First-principles data

Formula & Symmetry & System & Functional & Remark & Highest-frequency Γ mode without LO–TO splitting [cm^-1] & experiment \\
\hline
Bi7Br3 & C2/m & - & PBE+D3(BJ) & without LO-TO splitting & 124 & - \\
InSc$_5$N$_6$ & P$\bar{3}$m1 & - & MACE-MPA-0 (machine-learned potential) & without LO-TO splitting & 616 & - \\
Mg3Zn2CdSe6 & P31m & - & PBEsol+U & without LO-TO splitting & 289 & - \\
CuAu-ordered In$_{0.5}$Ga$_{0.5}$Sb & - & ε$_{biax}$ = +2% in the (001) plane, all other strains zero & PBEsol & without LO-TO splitting & 185 & - \\
ordered Sn$_{0.5}$Ge$_{0.5}$ & F$\bar{4}$3m & - & GFN1-xTB (tight binding) & without LO-TO splitting & 229 & - \\
ordered Si$_{0.625}$Ge$_{0.375}$ & P$\bar{4}$3m & - & LDA & without LO-TO splitting & 477 & - \\
GaN & - & (11$\bar{2}$0) in-plane biaxial strain of +1.6% & PBEsol & without LO-TO splitting & 654 & unstrained GaN (P63mc): highest zone-centre phonon 692 cm⁻¹ (300 K, inelastic x-ray scattering) \\
Ba$_2$PNbO$_6$ & P4/mmm & - & MACE-MPA-0 (machine-learned potential) & doubtful: it relaxed to a cell whose proportions differ from the given one's by over 8%; without LO-TO splitting & 592 & - \\
C15 HfNi2 & Fd-3m & - & PBEsol & without LO-TO splitting & 360 & - \\
Sr$_4$P$_3$ & I$\bar{4}$3d & - & PET-OMat-S (machine-learned potential) & without LO-TO splitting & 216 & - \\
HfLu & P$\bar{6}$m2 & - & MACE-MPA-0 (machine-learned potential) & without LO-TO splitting & 67 & - \\
HfGe$_2$SiO$_8$ & C2 & - & PET-OMat-S (machine-learned potential) & without LO-TO splitting & 1025 & - \\